We ran r2SCAN+rVV10 on Ge2Rb3Sb4Zn6 (space group I4/mmm) and found that its calculated bandgap energy is 0.00 eV.
We ran BEEF-vdW on γ-lithium metaborate and found that its calculated bandgap energy is 7.60 eV. When LiBO2 (P21/c) is measured, the optical gap is 7.56 eV (vacuum-UV transmission cutoff).
We ran HSE06 on CuGaMn2Te4 (space group I-42m) and found that its calculated bandgap energy is 1.84 eV.
We ran HSE06 on Rb2MoO4 (rubidium molybdate) (space group Fddd) and found that its calculated bandgap energy is 6.08 eV.
When montroydite (mercuric oxide) (space group Pnma) is calculated with DD-r2SCANH with spin-orbit coupling, the calculated bandgap energy is 2.86 eV. As measured, HgO (Pnma) has a band gap of 1.9 eV (montroydite).
When cubic perovskite CsCaBr3 (space group Pm-3m) (start: r²SCAN) is calculated with GW (G0W0 from r2SCAN), the calculated bandgap energy is 7.27 eV.
When CsSbZn (space group P6_3/mmc) is calculated with r2SCAN+rVV10, the calculated bandgap energy is 0.76 eV.
We ran r2SCAN on Li2MgS4Sn (space group P4_122) and found that its calculated bandgap energy is 1.77 eV.
When B2O3 (boron oxide) (space group Ccc2) is calculated with HSE06, the calculated bandgap energy is 7.49 eV. In experiments on B2O3 (amorphous), the optical gap is 7.2 eV (UV absorption edge).
When BCrHMo (space group P4/mbm) (spin-unpolarized) is calculated with r2SCAN, the calculated bandgap energy is 0.00 eV.
We ran HSE06 on HgNa2P2Sr (space group Pmc2_1) and found that its calculated bandgap energy is 0.64 eV.
When C4MgNa2 (space group P-4m2) (start: r²SCAN) is calculated with GW (G0W0 from r2SCAN), the calculated bandgap energy is 6.98 eV.
We ran DD-r2SCANH with spin-orbit coupling on C4CuNa3 (space group R32) and found that its calculated bandgap energy is 5.52 eV.
We ran r2SCAN+rVV10 on I6PbPt2 (space group C2/m) and found that its calculated bandgap energy is 1.04 eV.
We ran r2SCAN+rVV10 on YO(OH) (space group P63mc) and found that its calculated bandgap energy is 4.66 eV.
We ran HSEsol on GaInMgTe4 (space group I-4) and found that its calculated bandgap energy is 2.25 eV.
We ran r2SCAN+rVV10 on CsSn2Br4Cl (space group I4/mcm) and found that its calculated bandgap energy is 2.92 eV.
When BrIZr (space group P-3m1) is calculated with r2SCAN+rVV10, the calculated bandgap energy is 0.39 eV.
We ran HSEsol on ordered In0.5Al0.5Te (space group I4/mcm) and found that its calculated bandgap energy is 0.07 eV.
When RbLuSe2 (space group R-3m) is calculated with GW (G0W0 from r2SCAN), the calculated bandgap energy is 3.56 eV.
We ran PBEsol on V2N (divanadium nitride) (space group Pnnm) and found that its calculated bandgap energy is 0.00 eV.
When CdF6HgSr (space group P-6) is calculated with HSE06, the calculated bandgap energy is 4.75 eV.
When LiPt4Zn3 (space group Pmmm) is calculated with r2SCAN, the calculated bandgap energy is 0.00 eV.
When CdSe (cadmium selenide) (space group P6_3/mmc) is calculated with r2SCAN+rVV10, the calculated bandgap energy is 0.59 eV. Experimentally, CdSe (phase not stated) has a band gap of 1.74 eV (direct, approximate).